* NaAlAsI (Fmmm, no. 69), under biaxial strain of +1% in the (010) plane, other dimensions fixed: HSE06@PBE theoretical minimum direct energy gap 2.010 eV
* CSi3 (P3m1, no. 156): GFN1-xTB (tight binding) lowest q = 0 optical phonon frequency ν_opt (minus sign if imaginary) 126.3 1/cm
* tantalum pentoxide (Cmmm, no. 65), +0.75% biaxial strain parallel to (001): DFT-r2SCAN mean clamped-ion dielectric constant 4.892, zero-frequency electronic refractive index (directional average) 2.212 [measured: unstrained Ta2O5 (phase not stated): electronic permittivity 4.84 (refractive index squared), refractive index 2.28 (at 400 nm)]
* Li2NbSbO6 (R3, no. 146): SevenNet-0 (machine-learned potential) mean atomic volume 10.9 Å³ per atom
* strontium zirconate (R3m, no. 160): GW (G0W0 from PBE) theoretical minimum direct energy gap 5.519 eV
* cubic perovskite magnesium titanate: MACE-MPA-0+D3(BJ) (machine-learned potential) aggregate compressional wave velocity VP 8.723 km s⁻¹, polycrystalline shear wave velocity 4.539 km s⁻¹, Debye temperature from elastic wave velocities 676.4 K [measured: MgTiO3 (R-3): Debye temperature 687 K (from elastic constants, from the density and sound velocities measured by Liebermann); MgTiO3 (ilmenite structure, R-3): longitudinal speed of sound 8.38 km/s (polycrystal), transverse speed of sound 4.49 km/s (polycrystal)]
* ordered Ge0.25Si0.75O2 (C2/m, no. 12), uniaxial [001] strain of +2%, laterally clamped: PBE+D3(BJ) theoretical band gap 3.79 eV
* CdSn2MgO4 (Imm2, no. 44): DFT (LDA) (remark: doubtful: it includes the strain energy of another functional's geometry) enthalpy of formation -1.60 eV/atom
* hexagonal-diamond Ge (P63/mmc), +2.4% uniaxial strain along [11-20], other dimensions held: Tersoff (force field) lowest q = 0 optical phonon frequency ν_opt (minus sign if imaginary) 108.0 1/cm
* Ga2AlAs3 (P3m1, no. 156): CHGNet 0.3.0 (machine-learned potential) mean atomic volume 23.7 Å³ per atom
* AgSnAs (P42/mmc, no. 131), at the lattice parameters of AgPbAs: DFT-HSE06 theoretical band gap 0.00 eV
* Nb2WMoSe8 (Pmm2): GFN1-xTB (tight binding) N(E) within ~0.4 eV of EF 0.603 states/eV per atom